Compound & Space group & Case & Method & Volume [Å3/atom] & experiment \\
\hline
AgAlTiZn & F-43m & - & OFR2 & 15.5 & - \\
AgNb$_{3}$O$_{8}$ & C2/c & - & r2SCAN meta-GGA & 12.6 & AgNb3O8 (Ibam): volume = 11.16 Å³/atom (diffraction) \\
GaInS2 & R3m & - & DFT-LDA & 20.3 & - \\
As$_{2}$Ba$_{3}$ & P-3m1 & - & N12 & 36.7 & - \\
B$_{2}$Pt$_{3}$ & R-3c & - & DFT (PBEsol) & 12.1 & - \\
2H-Si$_{0.5}$Ge$_{0.5}$ & - & - & GFN1-xTB (tight binding) & 23.2 & - \\
zinc-blende AlSb & - & -1.2% biaxial strain parallel to (001) & rSCAN & 29.2 & unstrained AlSb (F-43m): volume = 28.86 Å³/atom (diffraction) \\
Ru3As2 & P-3m1 & - & MACE-MPA-0 (machine-learned potential) & 15.5 & - \\
BaO$_{6}$PdPt$_{2}$ & Cmmm & - & HSE06 hybrid DFT & 12.7 & - \\
marcasite-type FeSe$_{2}$ & Pnnm & at p = 8 GPa & TM & 15.3 & FeSe2 (Pnnm) at ambient pressure: volume = 16.51 Å³/atom (148 K, diffraction) \\
PdAuIn2 & Immm & - & DFT (PBEsol) & 18.3 & - \\
HfPtS$_{6}$Zr & P3m1 & - & DFT-LDA & 19.4 & - \\
ordered GeS$_{0.4}$Se$_{0.2}$Te$_{0.4}$ & C2/m & - & MACE-MPA-0 (machine-learned potential) & 23.3 & - \\
AsNOTh$_{2}$ & P3m1 & +1% biaxial strain parallel to (0001) & PET-MAD-S 1.6 (machine-learned potential) & 20.0 & - \\
TiSn2S3Se3 & R3 & - & rVV10 & 24.4 & - \\
ordered GeS$_{0.5}$Se$_{0.25}$Te$_{0.25}$ & C2/m & - & DFT (PBEsol) & 21.2 & - \\
Pt$_{2}$ZnZr & Fm-3m & - & rSCAN & 16.6 & - \\
Mg$_{2}$O$_{4}$Pd & Cmmm & - & r2SCAN+D3(BJ) & 10.7 & - \\
PdP2 & C2/c & - & DFT (PBEsol) & 16.4 & - \\
MgScSi$_{2}$ & P4/mmm & - & HISS & 16.8 & - \\
BaCu2Al & R-3m & - & DFT (PBEsol) & 22.2 & - \\
BeSTeZn & R3m & +1.6% [0001] uniaxial strain & PET-OMAD-S (machine-learned potential) & 21.1 & - \\
MgGa2Se2Te2 & C2 & - & r2SCAN+D3(BJ) & 28.4 & - \\
Lu2C3N6 & C2/m & - & DFT-LDA & 11.4 & Lu2C3N6 (R32): volume = 15.16 Å³/atom (293 K, diffraction) \\
HfMoS$_{8}$Sn$_{2}$ & C2/m & +0.75% biaxial strain parallel to (010) & PET-OMat-S (machine-learned potential) & 24.0 & - \\
BLiSe$_{2}$ & I-42d & - & DFT-LDA & 16.9 & - \\
Mg2Zn3Te5 & I-4m2 & - & DFT (PBEsol) & 30.0 & - \\
Al$_{2}$NiRh & P4/mmm & - & r2SCAN meta-GGA & 12.6 & - \\
CsCaBr2Cl & Cmmm & - & r2SCAN meta-GGA & 35.2 & - \\
RbInSe & Cmcm & - & DFT-LDA & 31.7 & - \\
MgCd2S3 & I-4m2 & - & DFT-LDA & 23.1 & - \\
Ga$_{5}$IrSc$_{3}$ & P-62m & - & DFT (PBEsol) & 17.0 & - \\